Computed values

Q: What does GGA-PBEsol give for monoclinic La<sub>3</sub>Fe<sub>6</sub>SiGe<sub>2</sub> [C2/m] (remark: doubtful: it relaxed to a cell whose proportions differ from the given one's by over 8%)?
A: The cell volume per atom is 18.1 Å^3/atom.

Task: estimate the DFT-LDA result for RbLiWO4 [I-4] (-2.4% uniaxial strain along [001]).
Answer: cell volume per atom 16.8 Å^3/atom

Task: estimate the vdW-DF2 result for orthorhombic TiNbRu<sub>3</sub>Ga [Amm2].
Answer: cell volume per atom 15.8 Å^3/atom

Task: estimate the GGA-PBEsol result for rhombohedral EuOH [R-3m] ((0001) in-plane biaxial strain of -3%).
Answer: cell volume per atom 12.7 Å^3/atom

Task: estimate the HSE result for tetragonal Li<sub>4</sub>OBr<sub>2</sub> [I4/mmm] ([110] axis strained uniaxially by +1.5%).
Answer: cell volume per atom 15.1 Å^3/atom

Task: estimate the rev-vdW-DF2 result for Hf2S [P63/mmc] (+0.75% biaxial strain in the (0001) plane).
Answer: cell volume per atom 19.3 Å^3/atom

Task: estimate the r²SCAN result for wurtzite-kesterite Ag<sub>2</sub>ZnSiS<sub>4</sub>.
Answer: cell volume per atom 20.8 Å^3/atom

Q: What does r²SCAN give for monoclinic Ba<sub>4</sub>CoCuO<sub>6</sub> [C2/m]?
A: The cell volume per atom is 17.4 Å^3/atom.

Q: What does GGA-PBEsol give for tetragonal NiRhCo<sub>8</sub> [P4/m]?
A: The cell volume per atom is 10.8 Å^3/atom.

Task: estimate the r²SCAN result for cubic ZrNiCuAl [F-43m].
Answer: cell volume per atom 14.5 Å^3/atom

Q: What does GGA-PBEsol give for tetragonal In<sub>2</sub>STe<sub>2</sub> [I4<sub>1</sub>md]?
A: The cell volume per atom is 39.9 Å^3/atom.

Q: What does r2SCAN+rVV10 give for Mg2CoAl3 [P63/mmc]?
A: The cell volume per atom is 15.9 Å^3/atom.

Task: estimate the GGA-PBEsol result for tetragonal Nb<sub>2</sub>RuCo [P4/mmm].
Answer: cell volume per atom 14.6 Å^3/atom

Task: estimate the GGA-PBEsol result for YScInN3 [Imm2] (-1% biaxial strain in the (001) plane).
Answer: cell volume per atom 12.5 Å^3/atom

Q: What does r²SCAN give for antifluorite Mg<sub>2</sub>C ((001) in-plane biaxial strain of +3%)?
A: The cell volume per atom is 14.1 Å^3/atom.

Task: estimate the r2SCAN+D3(BJ) result for YSc5AlN7 [R3m].
Answer: cell volume per atom 11.3 Å^3/atom

Task: estimate the HISS result for monoclinic Ba<sub>3</sub>LaO<sub>4</sub> [C2/m] ((001) in-plane biaxial strain of -1.5%).
Answer: cell volume per atom 19.3 Å^3/atom

Task: estimate the HSE result for orthorhombic Co<sub>2</sub>RhNi<sub>3</sub>Zn<sub>6</sub> [Immm].
Answer: cell volume per atom 12.0 Å^3/atom

Task: estimate the TM result for tetragonal InPS<sub>4</sub> [I-4] ([001] axis strained uniaxially by +1.5%).
Answer: cell volume per atom 23.6 Å^3/atom
When unstrained InPS4 (I-4) is measured, the volume is 23.87 Å³/atom (diffraction).

Q: What does HSE give for orthorhombic MoRhCu [Imm2]?
A: The cell volume per atom is 13.5 Å^3/atom.

Task: estimate the r²SCAN result for cubic Sr<sub>2</sub>AuSb [Fm-3m].
Answer: cell volume per atom 30.7 Å^3/atom

Q: What does BEEF-vdW give for Cu2MnZrS4 [Fmm2]?
A: The cell volume per atom is 21.0 Å^3/atom.

Task: estimate the r2SCAN+SOC result for hexagonal AlB<sub>2</sub> [P6/mmm].
Answer: cell volume per atom 8.5 Å^3/atom

Q: What does GGA-PBEsol give for BaSrF2Br2 [P4mm]?
A: The cell volume per atom is 22.9 Å^3/atom.

Task: estimate the HSE result for triclinic ordered MnAs<sub>1.5</sub>P<sub>2.5</sub> [P1].
Answer: cell volume per atom 15.5 Å^3/atom

Q: What does optB86b-vdW give for trigonal Ta<sub>2</sub>Nb<sub>2</sub>CN [P3m1] ((0001) in-plane biaxial strain of -1%)?
A: The cell volume per atom is 13.5 Å^3/atom.

Task: estimate the SevenNet-l3i5 (machine-learned potential) result for open-framework Si (Si24) [Cmcm] ([010] axis strained uniaxially by -1.6%).
Answer: cell volume per atom 21.8 Å^3/atom
As measured, unstrained Si (Fd-3m) has a volume of 20.02 Å³/atom (diffraction).

Q: What does r²SCAN give for tetragonal V<sub>2</sub>MnFeRu<sub>4</sub> [I4/mmm]?
A: The cell volume per atom is 13.3 Å^3/atom.

Task: estimate the r²SCAN result for fluorite-type BaBr2 [Fm-3m].
Answer: cell volume per atom 38.4 Å^3/atom
When BaBr2 (Pnma) is measured, the volume is 33.90 Å³/atom (diffraction).

Q: What does PET-OMAD-S+D3(BJ) (machine-learned potential) give for monoclinic AgCuAl<sub>2</sub>S<sub>2</sub>Te<sub>2</sub> [C2]?
A: The cell volume per atom is 22.7 Å^3/atom.

Q: What does GGA-PBEsol give for orthorhombic Hg<sub>2</sub>ZnSeTe<sub>2</sub> [Imm2] (4.5 GPa)?
A: The cell volume per atom is 27.9 Å^3/atom.

Task: estimate the r²SCAN result for rhombohedral Ca<sub>2</sub>NF [R-3m].
Answer: cell volume per atom 15.4 Å^3/atom